According to r2SCAN, a neutral O vacancy in CrGaO3 (R3c) (40-atom cell) has a total spin moment per cell of 24 Bohr magnetons and a largest atomic spin magnetic moment of 2.989 Bohr magnetons. At the PBEsol level, a neutral Ni vacancy in MnNiF4 (No. 65) (periodic cell with 24 atoms) shows a total spin moment per cell of 12 Bohr magnetons and a largest atomic spin magnetic moment of 4.014 Bohr magnetons. At the HSE06@PBE level, a sheet of Hf2ZrSe6 (P-31m) (2 layers) shows an ionization potential of 5.88 eV. At the rev-vdW-DF2 level, a sheet of SnGeSb4Te8 (No. 10) (2-layer slab) shows a ⟨d_NN⟩ of 3.023 angstrom, a vertical distance between the top and bottom atoms of 24.79 angstrom and a mean spacing of neighbouring layers of 13.77 angstrom. According to RPBE, Pb5SSe2Te2 (No. 160) has a calculated smallest direct gap of 0.545 eV. According to PBEsol, a neutral In vacancy in In2GaAlO6 (P-6m2) (30-atom cell) has a total spin moment per cell of 3 Bohr magnetons and a largest atomic spin magnetic moment of 0.297 Bohr magnetons. At the PBE level, WMo3Se4Te4 (No. 187) (remark: doubtful: it includes the strain energy of another functional's geometry) shows a ΔH_f of -0.40 eV per atom. At the MACE-MPA-0 (machine-learned potential) level, substitutional Cd in hcp aluminum (No. 194) (1-in-48 replacement) shows a ΔE_sub of 0.59 eV. At the PBE+D3(BJ) level, the (1 1 0) facet of thortveitite-type magnesium pyroarsenate (10.2 Å thick film) shows a calculated smallest direct gap of 3.243 eV. According to r2SCAN, NaMgAs (No. 129) has an a of 4.395 angstrom and a lattice constant c of 7.107 angstrom. Experimentally, it has a = 4.422, c = 7.138 Å (diffraction). According to rev-vdW-DF2, the (11-20) facet of WSiC2 (No. 160) (4.6 Å thick film) (remark: doubtful: it includes the strain energy of another functional's geometry) has a surface energy σ of 2.31 J/m². At the PBE level, the (0 0 1) facet of SrCaGe (No. 62) (9.2 Å thick film) (remark: doubtful: the gap is so narrow that the bands may be crossed or inverted) shows a calculated E_g of 0.12 eV. According to MACE-MPA-0 (machine-learned potential), BaLi2GeSe4 (No. 121) has a Debye temperature (elastic) of 220.3 K. At the PBEsol level, a neutral H interstitial defect in Mg3MnO4 (No. 221) (periodic cell with 32 atoms) shows a calculated largest eigenvalue gap in the neighborhood of the Fermi level of 0.552 eV and a calculated HOMO-LUMO gap of 0.344 eV. According to r2SCAN+D3(BJ), the (11-20) facet of InGaAs2 (No. 156) (8.4 Å thick film) has an electron affinity (EA) of 3.94 eV. At the r2SCAN level, the (1 0 0) facet of Pt2GeSi (No. 51) (7.3 Å thick film) (remark: doubtful: it includes the strain energy of another functional's geometry) shows a surface energy σ of 0.68 J/m².